First-principles data

orthorhombic ordered Hf0.5Ti0.5Ge in Pmma, orthorhombic; GGA-PBEsol; lattice constant a 7.574 Å; lattice constant b 3.793 Å; lattice constant c 4.724 Å; density 9.094 g/cm³; mean distance to the nearest neighbour 2.681 Å
monoclinic AlGa2In3Sb6 in Cm, monoclinic; GGA-PBEsol; lattice constant a 23.24 Å; lattice constant b 4.478 Å; lattice constant c 7.747 Å; density 5.421 g/cm³; mean distance to the nearest neighbour 2.707 Å; β of the conventional cell 109.4 °
TiTaNbC3 in I4mm, -1.6% biaxial strain in the (001) plane; r²SCAN; lattice constant a 3.087 Å; lattice constant c 13.38 Å; density 9.319 g/cm³; mean distance to the nearest neighbour 2.177 Å; shortest distance from Ti to its first shell of neighbours 2.183 Å; longest distance from Ti to its first shell of neighbours 2.217 Å
M-O4TaY in C2/c, monoclinic; r²SCAN; lattice constant a 6.997 Å; lattice constant b 10.97 Å; lattice constant c 5.067 Å; density 7.513 g/cm³; mean distance to the nearest neighbour 1.965 Å; β of the conventional cell 130.7 ° [lab value: b = 10.922 Å (powder X-ray diffraction, on the paper's own axes); O4TaY (phase not stated): density = 7.5 g/cm³ (Nb-activated phosphor)]
cubic AlSbV6 in Pm-3, cubic, ε_biax = +3% in the (111) plane; GGA-PBE; lattice constant a 4.916 Å; density 6.371 g/cm³; mean distance to the nearest neighbour 2.466 Å; shortest distance from Al to its first shell of neighbours 2.725 Å; longest distance from Al to its first shell of neighbours 2.733 Å; strain normal to the (111) plane -3.804 %
InAlO3 in R3c, +1.5% uniaxial strain along [1-100]; GGA-PBEsol; lattice constant a 5.201 Å; lattice constant c 13.29 Å; density 6.134 g/cm³; mean distance to the nearest neighbour 1.936 Å; shortest distance from O to its first shell of neighbours 1.886 Å; longest distance from O to its first shell of neighbours 2.306 Å
trigonal LiS6Ti3 in P-3m1, trigonal, ε_biax = +3% in the (0001) plane; PBE+D3(BJ); lattice constant a 3.467 Å; lattice constant c 16.95 Å; density 3.227 g/cm³; mean distance to the nearest neighbour 2.448 Å; shortest distance from Li to its first shell of neighbours 2.531 Å; longest distance from Li to its first shell of neighbours 2.531 Å
Cu2FeSnSe4 in I-42m; r²SCAN; lattice constant a 5.726 Å; lattice constant c 11.21 Å; density 5.581 g/cm³; mean distance to the nearest neighbour 2.438 Å [lab value: a = 5.705 Å (tetragonal), density = 5.59 g/cm³ (tetragonal, X-ray density)]
tetragonal ordered Hg0.75Cd0.25S0.5Te0.5 in P4/mmm, tetragonal, at 6 GPa; GGA-PBE; lattice constant a 4.046 Å; lattice constant c 11.43 Å; density 9.170 g/cm³; mean distance to the nearest neighbour 2.807 Å; shortest distance from S to its first shell of neighbours 2.731 Å; longest distance from S to its first shell of neighbours 2.985 Å
rhombohedral ordered In0.6Ga0.4P0.6As0.4 in R3m, rhombohedral, at 1 GPa; GGA-PBEsol; lattice constant a 4.072 Å; lattice constant c 50.08 Å; density 5.034 g/cm³; mean distance to the nearest neighbour 2.477 Å; shortest distance from In to its first shell of neighbours 2.513 Å; longest distance from In to its first shell of neighbours 2.557 Å
orthorhombic NbW3 in Cmmm, orthorhombic, ε_biax = -1.5% in the (001) plane; GGA-PBEsol; lattice constant a 3.126 Å; lattice constant b 4.422 Å; lattice constant c 9.136 Å; density 16.95 g/cm³; mean distance to the nearest neighbour 2.708 Å; shortest distance from Nb to its first shell of neighbours 2.708 Å
Co3PdTe4 in P2/m; GGA-PBE (remark: doubtful); lattice constant a 5.418 Å; lattice constant b 3.970 Å; lattice constant c 6.978 Å; density 8.782 g/cm³; mean distance to the nearest neighbour 2.617 Å; β of the conventional cell 91.39 °
hexagonal FePd in P63/mmc, hexagonal, ε_biax = +1% in the (0001) plane; GGA-PBEsol; lattice constant a 2.700 Å; lattice constant c 8.502 Å; density 10.04 g/cm³; mean distance to the nearest neighbour 2.636 Å; shortest distance from Fe to its first shell of neighbours 2.636 Å; longest distance from Fe to its first shell of neighbours 2.700 Å
tetragonal NTa in I41md, tetragonal, ε_biax = +2% in the (001) plane; r²SCAN; lattice constant a 2.964 Å; lattice constant c 10.16 Å; density 14.50 g/cm³; mean distance to the nearest neighbour 2.254 Å; shortest distance from N to its first shell of neighbours 2.254 Å; longest distance from N to its first shell of neighbours 2.265 Å [lab value: unstrained NTa (phase not stated): density = 13.8 g/cm³ (given as specific gravity)]
tetragonal BaCrSb2 in I4/mmm, tetragonal, -2.25% [001] uniaxial strain; GGA-PBEsol; lattice constant a 4.345 Å; lattice constant c 24.02 Å; density 6.339 g/cm³; mean distance to the nearest neighbour 2.981 Å; shortest distance from Cr to its first shell of neighbours 2.688 Å; longest distance from Cr to its first shell of neighbours 3.072 Å
Ga2AlAs2Sb in P3m1, +1.5% uniaxial strain along [11-20]; r²SCAN; lattice constant a 4.124 Å; lattice constant c 10.09 Å; density 4.848 g/cm³; mean distance to the nearest neighbour 2.486 Å; shortest distance from Ga to its first shell of neighbours 2.449 Å; longest distance from Ga to its first shell of neighbours 2.588 Å
matlockite (PbFCl) in P4/nmm; GGA-PBEsol; lattice constant a 4.065 Å; lattice constant c 7.185 Å; density 7.318 g/cm³; mean distance to the nearest neighbour 2.701 Å; shortest distance from Cl to its first shell of neighbours 3.059 Å; longest distance from Cl to its first shell of neighbours 3.565 Å [lab value: a = 4.106, c = 7.23 Å (matlockite, 299 K, X-ray diffraction), density = 7.05 g/cm³ (tetragonal, 298 K)]
double perovskite Ba2IrLaO6 in R-3, rhombohedral, ε_biax = +1.2% in the (0001) plane; GGA-PBE; lattice constant a 6.208 Å; lattice constant c 14.62 Å; density 7.165 g/cm³; mean distance to the nearest neighbour 2.204 Å; shortest distance from O to its first shell of neighbours 1.994 Å; longest distance from O to its first shell of neighbours 1.994 Å
monoclinic AlB5N6 in Cm, monoclinic; rev-vdW-DF2; lattice constant a 4.514 Å; lattice constant b 7.809 Å; lattice constant c 6.106 Å; density 2.636 g/cm³; mean distance to the nearest neighbour 1.489 Å; β of the conventional cell 105.0 °
monoclinic As4GeSiSn in P2, monoclinic, ε_biax = -1% in the (001) plane; GGA-PBE; lattice constant a 5.386 Å; lattice constant b 11.22 Å; lattice constant c 5.722 Å; density 4.984 g/cm³; mean distance to the nearest neighbour 2.471 Å; shortest distance from Ge to its first shell of neighbours 2.492 Å
PbSiBi2 in R3m; GGA-PBEsol; lattice constant a 4.863 Å; lattice constant c 19.73 Å; density 8.051 g/cm³; mean distance to the nearest neighbour 2.873 Å
rhombohedral Al3N7Sc4 in R-3m, rhombohedral, ε_biax = +1% in the (0001) plane; r²SCAN; lattice constant a 3.088 Å; lattice constant c 52.12 Å; density 4.152 g/cm³; mean distance to the nearest neighbour 2.156 Å; shortest distance from Al to its first shell of neighbours 2.105 Å; longest distance from Al to its first shell of neighbours 2.125 Å
trigonal F6IrK2 in P-3m1, trigonal; r²SCAN; lattice constant a 5.767 Å; lattice constant c 4.584 Å; density 4.834 g/cm³; mean distance to the nearest neighbour 2.134 Å [lab value: a = 5.8, c = 4.63 Å (hexagonal, X-ray powder diffraction)]
orthorhombic B2CoFe3 in Fmm2, orthorhombic, +1.6% [010] uniaxial strain; GGA-PBE; lattice constant a 4.194 Å; lattice constant b 7.199 Å; lattice constant c 7.121 Å; density 7.665 g/cm³; mean distance to the nearest neighbour 2.138 Å; shortest distance from Co to its first shell of neighbours 2.161 Å
trigonal ordered Cd0.125Zn0.875S0.75Te0.25 in P3m1, trigonal; GGA-PBEsol; lattice constant a 3.951 Å; lattice constant c 25.96 Å; density 4.816 g/cm³; mean distance to the nearest neighbour 2.365 Å
trigonal GeMgN2 in P3m1, trigonal, ε_biax = -2% in the (0001) plane; GGA-PBEsol; lattice constant a 3.145 Å; lattice constant c 5.420 Å; density 4.469 g/cm³; mean distance to the nearest neighbour 1.860 Å; shortest distance from Ge to its first shell of neighbours 1.752 Å; longest distance from Ge to its first shell of neighbours 1.971 Å [lab value: unstrained GeMgN2 (Pna21): density = 4.41 g/cm³ (X-ray density, X-ray powder diffraction)]
SiO2 in Ama2, -2% biaxial strain in the (100) plane; GGA-PBEsol; lattice constant a 8.381 Å; lattice constant b 8.683 Å; lattice constant c 4.927 Å; density 2.226 g/cm³; mean distance to the nearest neighbour 1.619 Å; shortest distance from Si to its first shell of neighbours 1.619 Å [lab value: unstrained SiO2 (moganite, C2/c): density = 2.55 g/cm³]
NbSb2 in C2/m, -2.4% biaxial strain in the (010) plane; r²SCAN; lattice constant a 10.04 Å; lattice constant b 3.747 Å; lattice constant c 8.195 Å; density 8.378 g/cm³; mean distance to the nearest neighbour 2.832 Å; shortest distance from Sb to its first shell of neighbours 2.759 Å [lab value: NbSb2 (monoclinic marcasite-type, C2/m): a = 10.23, b = 3.63 Å (ceramic, 300 K, powder XRD, on the paper's own axes); unstrained NbSb2 (monoclinic, C2/m): density = 8.22 g/cm³]
rhombohedral BiGa2P in R3m, rhombohedral, -1% [0001] uniaxial strain; GGA-PBE; lattice constant a 4.220 Å; lattice constant c 20.78 Å; density 5.898 g/cm³; mean distance to the nearest neighbour 2.486 Å; shortest distance from Ga to its first shell of neighbours 2.369 Å; longest distance from Ga to its first shell of neighbours 2.778 Å
tetragonal O9Pb3Ti2Zr in P4mm, tetragonal, ε_biax = -1% in the (001) plane; GGA-PBEsol; lattice constant a 3.914 Å; lattice constant c 12.87 Å; density 8.026 g/cm³; mean distance to the nearest neighbour 2.035 Å; shortest distance from Zr to its first shell of neighbours 1.966 Å; longest distance from Zr to its first shell of neighbours 2.037 Å
S3Sb2, nanosheet; GGA-PBEsol; lattice constant a 3.807 Å; lattice constant b 10.73 Å; mean distance to the nearest neighbour 2.510 Å; height between the outermost atoms 4.966 Å
AlNbP2Cl2 in P2/m; GGA-PBEsol; lattice constant a 5.284 Å; lattice constant b 3.285 Å; lattice constant c 6.603 Å; density 3.837 g/cm³; mean distance to the nearest neighbour 2.319 Å; β of the conventional cell 107.4 °